Calculated properties

BiSbTe5 (Cm) (-1% uniaxial strain along [010]) was studied in rVV10, where its lowest optical phonon frequency at Γ (imaginary shown as negative) equals 33.72 cm-1.
Rb₂AuCuSe₂ (No. 12) (-1% uniaxial strain along [001]) was studied in r2SCAN, where its energy relative to the unstrained structure equals 0.449 meV atom⁻¹ and its axial stress under uniaxial loading (tensile positive) equals -0.426 GPa.
Within HSE06, AlY₂Sc (No. 123) is found to have a lowest optical phonon frequency at Γ (imaginary shown as negative) of 102.9 cm-1.
Within PET-OMat-S (machine-learned potential), Zr₃TiFe₂Al₆ (No. 160) is found to have a ΔHf of -0.44 eV per atom.
Within PBEsol, W₂Cr₃Mo (No. 38) is found to have a lowest optical phonon frequency at Γ (imaginary shown as negative) of 135.4 cm-1.
chalcopyrite CuBSe₂ (+1% biaxial strain in the (001) plane) was studied in HSE12, where its theoretical lowest direct band-gap energy E_dir equals 2.647 eV.
Within PBEsol, K₄H₃F (No. 139) is found to have a bulk modulus K of 18 GPa.
TiMnRhSi (No. 216) was studied in HSE06, where its lowest optical phonon frequency at Γ (imaginary shown as negative) equals 277.4 cm-1.
When NbRuSb (F-43m) is measured, a = 6.137 Å (experimental value quoted from Evers et al.). Within r2SCAN, half-Heusler NbRuSb is found to have a unit-cell parameter a of 6.162 angstrom, a crystal density of 8.962 g/cm3, a mean nearest-neighbor separation of 2.668 angstrom, a shortest center-to-vertex distance in the Ru coordination polyhedron of 2.668 angstrom and a maximum distance from Ru to its first-shell neighbors of 2.668 angstrom.
Within r2SCAN, Sc₂InYN₄ (No. 10) (remark: without LO-TO splitting) is found to have a highest Γ-point phonon frequency of 626 cm-1.
Zr₂RuIn (No. 123) (at 4 GPa) was studied in HSE06, where its average DOS within approximately ±0.2 eV of the Fermi level equals 0.584 states/eV per atom and its average vF equals 3.410 10⁵ m/s.
HfZr3In2 (P-3m1) was studied in LDA, where its average DOS within approximately ±0.2 eV of the Fermi level equals 1.034 states/eV per atom.
TiAg (No. 51) (+1.2% biaxial strain in the (010) plane) was studied in HSE03, where its average DOS within approximately ±0.2 eV of the Fermi level equals 0.653 states/eV per atom, its degree of spin polarisation around EF equals -5.20 %, its max. atomic spin moment ms equals 1.278 μB and its direction-averaged in-plane stress σip (positive for tension) equals 2.180 GPa.
GaB2P2Sb (P3m1) (at 5 GPa) was studied in r2SCAN, where its cell volume per atom equals 16.0 Å3/atom.
Within PBEsol+D3(BJ), In₂Ga₃P₄As (No. 44) (remark: doubtful: it includes the strain energy of another functional's geometry) is found to have a ΔHf of -0.24 eV per atom.
Cs2K2ZnAs2 (R-3m) was studied in PBEsol, where its theoretical lowest direct band-gap energy E_dir equals 1.052 eV.
Within EAM (force field), PtAg₂ (No. 139) is found to have a cell volume per atom of 15.9 Å3/atom.
ZrPtGa₂ (No. 63) was studied in MS0, where its average DOS within approximately ±0.4 eV of the Fermi level equals 0.394 states/eV per atom.
BaZrAs₂ (No. 194) was studied in WC, where its average DOS within approximately ±0.2 eV of the Fermi level equals 0.207 states/eV per atom.
Within PET-OMAD-S (machine-learned potential), Pd₅Al₃ (No. 65) is found to have a bulk modulus K of 167 GPa.
K₃GeSe₃ (No. 12) (-1.2% biaxial strain in the (010) plane) was studied in evGW@r2SCAN, where its theoretical lowest direct band-gap energy E_dir equals 4.181 eV.
Within PET-OMAD-S (machine-learned potential), W2TaNbC4 (Pmmm) is found to have a ΔHf of -0.22 eV per atom.
Within PET-MAD-S 1.6+D3(BJ) (machine-learned potential), NbS₂H (No. 160) is found to have a ΔHf of -0.99 eV per atom.
When BP (F-43m) is measured, the volume is 11.77 Å³/atom (diffraction). Within TM, wurtzite boron monophosphide is found to have a cell volume per atom of 11.5 Å3/atom.